1. BaPbBr (space group R-3m, No. 166): SevenNet-0+D3(BJ) (machine-learned potential) elastic constant C44 13.68 GPa, Poisson's ratio (Hill average) 0.421
2. KAsHf2O6 (space group Amm2): DFT-PBEsol hole mass (harmonic mean over directions) 1.839 m_e
3. TlYbSe2 (space group P63/mmc, No. 194): DFT-PBEsol (remark: 4f levels left out) shear modulus (Hill average) 25.79 GPa, Young's modulus (Hill average) 65.31 GPa, elastic constant C11 76.91 GPa, elastic constant C12 27.75 GPa, elastic constant C13 30.87 GPa
4. Ta2MoPt (space group P4/mmm, No. 123): DFT-r2SCAN density 16.29 g/cm³, mean distance to the nearest neighbour 2.775 Å, lattice constant a 3.277 Å, lattice constant c 6.201 Å, mean distance from the Ta site to its 14 nearest neighbours 2.972 Å
5. C16H22Br6F2P2Sn (space group P-1, No. 2): optB86b-vdW mean electron mass 1.56 m_e
6. iron trigallide (space group P42/mnm, No. 136): DFT-HSE06 lattice constant a 6.190 Å, lattice constant c 6.460 Å, density 7.112 g/cm³, mean distance to the nearest neighbour 2.354 Å, shortest distance from Fe to its first shell of neighbours 2.337 Å, longest distance from Fe to its first shell of neighbours 2.739 Å; vs measured: a = 6.267, c = 6.56 Å (tetragonal, powder XRD)
7. V2Ir3Zn (space group P4/mmm, No. 123), at 1.5 gigapascals: vdW-DF2 volume 15.0 Å³/atom
8. K2AlF6 (space group P-3m1): DFT-PBEsol density of states within about 0.2 eV of the Fermi level 1.425 states/eV per atom
9. Re3Pt12Cu (space group P4/mmm, No. 123): DFT-HSE06 volume 14.8 Å³/atom
10. Ta2RuCo (space group P4/mmm, No. 123), at 12 gigapascals: SevenNet-l3i5 (machine-learned potential) volume 14.5 Å³/atom
11. Pt3Cu4 (space group R3m, No. 160), biaxial ε∥ = -2%, (0001) plane: PET-OMat-S (machine-learned potential) volume 13.4 Å³/atom
12. KLi2IrH6 (space group P-3m1, No. 164): SG4 shear modulus (Hill average) 10.12 GPa, Young's modulus (Hill average) 26.30 GPa, elastic constant C11 53.47 GPa, elastic constant C12 9.92 GPa, elastic constant C13 -1.22 GPa
13. Cs5CoSeO2 (space group P4/mmm, No. 123): MS1 volume 37.5 Å³/atom
14. In2AlN3 (space group P3m1, No. 156), uniaxial strain ∥ [0001]: +1.5%, transverse dimensions constant: DFT-PBEsol energy relative to the unstrained cell 2.503 meV/atom, uniaxial stress, positive in tension 4.369 GPa
15. LaCoSnN (space group P4/nmm): DFT-PBEsol energy of formation -0.63 eV/atom
16. Ge6Se5Te (space group C2/m), -0.5% uniaxial strain along [010]: DFT-r2SCAN volume 23.6 Å³/atom
17. Pd3Ni3GeSi5 (space group P4mm): DFT-HSE06 lowest optical phonon at the zone centre (negative if imaginary) 71.18 cm⁻¹
18. In5GaP4Sb2 (space group Pmm2, No. 25): DFT (LDA) (remark: doubtful: it includes the strain energy of another functional's geometry) energy of formation -0.14 eV/atom
19. Ba2ZrTiO6 (space group P4/mmm): SCAN calculated smallest direct gap 2.423 eV
20. Tl2TeO2F4 (space group I4/m, No. 87): RPA@r2SCAN energy of formation -1.68 eV/atom
21. strontium iron niobate (space group Fm-3m, No. 225): DFT-r2SCAN volume 12.6 Å³/atom
22. Co2WGe3 (space group P-4m2, No. 115): SCAN (remark: doubtful: it includes the strain energy of another functional's geometry) energy of formation -0.14 eV/atom
23. CoRu (space group P-3m1, No. 164), in the CoFe lattice: DFT (LDA) net moment 0.46 μB/atom
24. Hf2MnCo3 (space group R-3m, No. 166), biaxial ε∥ = -0.5%, (0001) plane: PET-OMat-S (machine-learned potential) energy relative to the unstrained cell 0.617 meV/atom, mean in-plane stress, positive in tension -1.464 GPa